DFT results

1. KLaHf₂O₆ [Amm2, No. 38]: GGA-PBE enthalpy of formation -3.3 eV/atom
2. VZn₂Al [P4/mmm, No. 123]: DFT-LDA enthalpy of formation -0.2 eV/atom
3. InGaAlAs3 [Imm2]: MS2 (remark: doubtful: it includes the strain energy of another functional's geometry) enthalpy of formation -0.4 eV/atom
4. anatase HfO₂: revPBE (remark: doubtful: it includes the strain energy of another functional's geometry) enthalpy of formation -3.4 eV/atom [experimental value: HfO2 (monoclinic, P21/c): formation enthalpy = -1144.7 kJ/mol, or -3.9547 eV/atom (298 K)]
5. CsLiGe2 [Imm2]: PET-MAD-S 1.6 (machine-learned potential) (remark: doubtful: it relaxed to a cell whose proportions differ from the given one's by over 8%) enthalpy of formation 0.1 eV/atom
6. GaAlB₂N₄ [Amm2, No. 38]: DFT-LDA (remark: doubtful: it includes the strain energy of another functional's geometry) enthalpy of formation -1.0 eV/atom
7. AgTiS₂ [C2/m, No. 12]: MACE-MPA-0 (machine-learned potential) enthalpy of formation -0.9 eV/atom
8. WSnSeTe₃ [P3m1, No. 156]: vdW-DF (remark: doubtful: it includes the strain energy of another functional's geometry) enthalpy of formation 0.2 eV/atom
9. Te3O5Se4 [Amm2]: r²SCAN (remark: doubtful: it includes the strain energy of another functional's geometry) enthalpy of formation -0.2 eV/atom
10. ordered Zr₀.₂₅Ti₀.₇₅Si [Pmmm, No. 47]: PET-MAD-S 1.6 (machine-learned potential) enthalpy of formation -0.5 eV/atom
11. WRuGeSi₃ [P4mm, No. 99]: LDA+SOC (remark: doubtful: it includes the strain energy of another functional's geometry) enthalpy of formation -0.2 eV/atom
12. AuHgGe8 [C222]: SevenNet-l3i5 (machine-learned potential) enthalpy of formation 0.2 eV/atom
13. LuCuH₂F₂ [R3m, No. 160]: PBE+D3(BJ) enthalpy of formation -1.4 eV/atom
14. Pb₂BiTaO₆ [Pmm2, No. 25]: rev-vdW-DF2 enthalpy of formation -1.9 eV/atom
15. Hf₂Nb₂VC₅ [R3m, No. 160]: LAK (remark: doubtful: it includes the strain energy of another functional's geometry) enthalpy of formation -0.8 eV/atom
16. TiWO₅ [Amm2, No. 38]: GGA-PBEsol enthalpy of formation -2.5 eV/atom
17. NaBiF₂Br₂ [P4mm, No. 99]: GGA-PBE enthalpy of formation -1.7 eV/atom
18. MoReS₂Se₂ [P3m1, No. 156]: DFT-LDA (remark: doubtful: it includes the strain energy of another functional's geometry) enthalpy of formation -0.6 eV/atom
19. monoclinic Ga₂O₃: DFT-LDA (remark: doubtful: it includes the strain energy of another functional's geometry) enthalpy of formation -2.2 eV/atom [experimental value: formation enthalpy = -1100 kJ/mol (298 K)]
20. rutile-type WO₂: GGA-PBE enthalpy of formation -1.8 eV/atom [experimental value: WO2 (P21/c): formation enthalpy = -589.6 kJ/mol (298 K, Kubaschewski thermochemical tables)]
21. Ge11C [Cm]: SevenNet-0 (machine-learned potential) enthalpy of formation 0.2 eV/atom
22. Sn₃SSeTe [C2, No. 5], C2 configuration, 57% heteroatomic pairs: GGA-PBE enthalpy of formation -0.4 eV/atom
23. AgGaOS [P3m1, No. 156]: MACE-MPA-0 (machine-learned potential) enthalpy of formation -0.6 eV/atom
24. AlBiSc₂O₆ [R32, No. 155]: r²SCAN (remark: doubtful: it includes the strain energy of another functional's geometry) enthalpy of formation -2.8 eV/atom
25. cubic La2O3 [Ia-3]: PBE+D3 (remark: doubtful: it includes the strain energy of another functional's geometry) enthalpy of formation -3.4 eV/atom [experimental value: La2O3 (P-3m1): formation enthalpy = -3.7189 eV/atom (298 K)]
26. Co2PtNi2 [R3m]: GGA-PBEsol enthalpy of formation 0.1 eV/atom
27. InGa₃AlN₅ [P1, No. 1], P1 configuration, 60% heteroatomic pairs: PET-OMAD-S (machine-learned potential) enthalpy of formation -0.6 eV/atom
28. KInSn2O6 [P4/mmm]: PBE+D3(BJ) enthalpy of formation -1.3 eV/atom
29. Ba₂InTaO₆ [P4/mmm, No. 123]: revPBE (remark: doubtful: it includes the strain energy of another functional's geometry) enthalpy of formation -2.5 eV/atom
30. Cu₂SnSiO₆ [R3, No. 146]: MACE-MPA-0 (machine-learned potential) enthalpy of formation -1.5 eV/atom
31. Cd5Mg3Te8 [Cm]: PET-OMAD-S (machine-learned potential) enthalpy of formation -0.5 eV/atom
32. Th2AsPTe2 [P-4m2]: PBEsol+SOC (remark: doubtful: it includes the strain energy of another functional's geometry) enthalpy of formation -1.2 eV/atom